Computed values

MACE-MPA-0+D3(BJ) (machine-learned potential) run on MgZn3O4 (R3m), uniaxially strained by -3% along [1-100] finished: volume = 12.0 Å³ per atom
MACE-MPA-0+D3(BJ) (machine-learned potential) run on GeSi2O6 (C222), (001) biaxial strain, ε = +1.5% finished: volume = 14.8 Å³ per atom
EAM (force field) run on Fe2PtPd (Pmmm) finished: volume = 13.0 Å³ per atom
PBE run on Ag6TeSe5 (P3m1), (0001) biaxial strain, ε = -1.5% finished: volume = 26.4 Å³ per atom
SevenNet-l3i5 (machine-learned potential) run on YGa2AlO6 (R3) finished: volume = 10.8 Å³ per atom
PET-OMat-S (machine-learned potential) run on TiIn2Bi2As (P-6m2), at 1 GPa finished: volume = 33.6 Å³ per atom
PBE run on SrNaIn2 (Fm-3m), uniaxially strained by -2.4% along [110] finished: volume = 30.5 Å³ per atom
PBE+D3 run on SbO2 (P42/mnm) finished: volume = 13.8 Å³ per atom; vs measured: SbO2 (Pna21): volume 12.81 Å³/atom (diffraction)
WC run on bcc V finished: volume = 13.0 Å³ per atom; vs measured: volume 13.94 Å³/atom (diffraction)
r2SCAN run on Sr2Mn2O5 (Pbam), +0.75% biaxial strain in the (010) plane (remark: not the ground state) finished: volume = 12.8 Å³ per atom; vs measured: unstrained Sr2Mn2O5 (Pbam): volume 12.58 Å³/atom (diffraction)
PBEsol run on wurtzite GaP (P63mc) finished: volume = 20.4 Å³ per atom; vs measured: GaP (F-43m): volume 20.24 Å³/atom (diffraction)
PBEsol run on Mg14CuMnO16 (P4/mmm) finished: volume = 9.4 Å³ per atom
PET-OMat-S (machine-learned potential) run on AlInO3 (R3c) finished: volume = 10.5 Å³ per atom
r2SCAN run on ScAu2FeO4 (C2/m) finished: volume = 13.2 Å³ per atom
PBEsol run on AuNiCu4Ga4 (P4mm) finished: volume = 13.5 Å³ per atom
SevenNet-l3i5 (machine-learned potential) run on CaCuZrO4 (I4mm) finished: volume = 12.0 Å³ per atom
rev-vdW-DF2 run on NbTiS4 (P-6m2) finished: volume = 19.1 Å³ per atom
PET-OMat-S+D3(BJ) (machine-learned potential) run on Mg8S4Se3Te (P3m1), (0001) biaxial strain, ε = +2.25% finished: volume = 25.4 Å³ per atom
SevenNet-0 (machine-learned potential) run on MgCd2Zn5O8 (P3m1) finished: volume = 13.4 Å³ per atom
SevenNet-l3i5 (machine-learned potential) run on paraelectric LiNbO3 (R-3c) finished: volume = 11.1 Å³ per atom; vs measured: volume 10.29 Å³/atom (diffraction)
CHGNet 0.3.0 (machine-learned potential) run on TiSO5 (Pnma), uniaxially strained by -2% along [010] finished: volume = 14.0 Å³ per atom; vs measured: unstrained TiSO5 (Pnma): volume 12.95 Å³/atom (298 K, diffraction)
PBEsol run on TaW3Mo2 (Cm), uniaxially strained by -1% along [010] finished: volume = 15.8 Å³ per atom
PBE run on Pb2ZrHfO6 (P4mm) finished: volume = 14.8 Å³ per atom
CHGNet 0.3.0 (machine-learned potential) run on LaYIn2O6 (P3m1), P = 6 GPa finished: volume = 13.4 Å³ per atom
PBEsol run on Al5P3Sb2 (R3m) finished: volume = 23.7 Å³ per atom
PBEsol run on Cd2SSe (P3m1), uniaxially strained by -1.5% along [0001] finished: volume = 26.1 Å³ per atom
LDA run on GeSiN2 (R3m), (0001) biaxial strain, ε = -2% finished: volume = 12.4 Å³ per atom
LDA run on hexagonal-diamond Ge (P63/mmc), (0001) biaxial strain, ε = -2.4% finished: volume = 20.9 Å³ per atom; vs measured: unstrained Ge (Fd-3m): volume 22.63 Å³/atom (diffraction)
PET-OMAD-S (machine-learned potential) run on ScGa2AlN4 (P-42m), +0.5% biaxial strain in the (001) plane finished: volume = 11.9 Å³ per atom
PBEsol run on LiAg2Al (Fm-3m) finished: volume = 15.3 Å³ per atom; vs measured: volume 15.74 Å³/atom (diffraction)
PET-MAD-S 1.6 (machine-learned potential) run on In2GaAlSb4 (P3m1), (0001) biaxial strain, ε = +2.4% finished: volume = 33.2 Å³ per atom
PBE run on Hg2SSe (P3m1), uniaxially strained by +1% along [0001] finished: volume = 29.0 Å³ per atom